Simulation summary

| compound | space group | system | functional | average volume per atom [Å³/atom] | experimental value |
|---|---|---|---|---|---|
| wurtzite indium nitride | P6_3mc | at 4.5 GPa | GGA-PBEsol | 15 | InN (P63mc) at ambient pressure: volume = 15.39 Å³/atom (diffraction) |
| TaCrAl10 | P312 | - | GGA-PBEsol | 15 | - |
| BaSrHfTiO6 | F-43m | at 15 GPa | GGA-PBEsol | 12 | - |
| Pb3ZnS3Se | Pm | - | PET-MAD-S 1.6+D3(BJ) (machine-learned potential) | 30 | - |
| Cd2HgTe3 | I-4m2 | - | PET-OMat-S (machine-learned potential) | 37 | - |
| δ-HAlO2 | Pmn2_1 | - | SCAN | 7 | volume = 7.05 Å³/atom (diffraction) |
| YNi2Ge2 | I4/mmm | - | GGA-PBE | 16 | - |
| HfZrTi2N4 | Pmmm | -2.4% biaxial strain in the (100) plane | SevenNet-l3i5 (machine-learned potential) | 11 | - |
| Hg2PbP2 | P-4m2 | - | PET-MAD-S 1.6 (machine-learned potential) | 24 | - |
| Zn2SnHfO6 | R3 | - | MACE-MPA-0 (machine-learned potential) | 12 | - |
| selenium (Se) | C2/m | - | DFT-LDA | 21 | Se (P21/c): volume = 28.47 Å³/atom (173 K, diffraction) |
| W | Im-3m | - | GGA-PBE | 16 | volume = 15.85 Å³/atom (diffraction) |
| Ba2NbSnO6 | P4/mmm | - | SevenNet-0 (machine-learned potential) | 15 | - |
| PbCdS2O6 | Pm | +3% uniaxial strain along [001] | DFT-LDA | 13 | - |
| boron nitride (BN) | P-6m2 | - | GGA-PBEsol | 6 | BN (F-43m): volume = 5.91 Å³/atom (diffraction) |
| Ag5FBr4 | I4/mmm | at 6 GPa | GFN1-xTB (tight binding) | 22 | - |
| Sc3GaAl2N6 | Amm2 | -1.2% biaxial strain in the (100) plane | GGA-PBEsol | 12 | - |
| Ga2AlN3 | Imm2 | +1% uniaxial strain along [010] | r²SCAN | 11 | - |
| Zn2SeTe | P3m1 | -2.4% uniaxial strain along [0001] | GGA-PBE | 26 | - |
| GaBP2 | P-4m2 | at 15 GPa | PET-OMat-S (machine-learned potential) | 14 | - |
| Li2TaNbO6 | R-3 | -0.75% uniaxial strain along [1-100] | SevenNet-l3i5 (machine-learned potential) | 11 | - |
| TiTa2Al9 | Fmmm | +1.5% biaxial strain in the (001) plane | PET-OMat-S (machine-learned potential) | 16 | - |
| KScZr2O6 | P4/mmm | - | GGA-PBEsol | 13 | - |
| InSn | P6_3/mmc | - | PET-MAD-S 1.6 (machine-learned potential) | 29 | - |
| IrMnS4 | P2_1/c | - | DFT-LDA | 14 | - |
| SrPbP | P-6m2 | - | GGA-PBE | 30 | - |
| Pd4Se3S5 | R3 | -0.8% biaxial strain in the (0001) plane | PET-OMAD-S (machine-learned potential) | 18 | - |
| CsBiF6 | R-3 | -1% biaxial strain in the (0001) plane | PET-OMat-S (machine-learned potential) | 21 | unstrained CsBiF6 (R-3): volume = 18.78 Å³/atom (diffraction) |
| Ba2PbHf3O9 | P4/mmm | - | MACE-MPA-0 (machine-learned potential) | 15 | - |
| magnesium titanate (MgTiO3) | P4mm | - | SevenNet-l3i5+D3(BJ) (machine-learned potential) | 12 | MgTiO3 (R-3): volume = 10.26 Å³/atom (diffraction) |
| MoCo2 | Fd-3m | - | EAM (force field) | 13 | - |
| MgBe2N2 | P-3m1 | - | PET-OMat-S (machine-learned potential) | 8 | volume = 7.70 Å³/atom (diffraction) |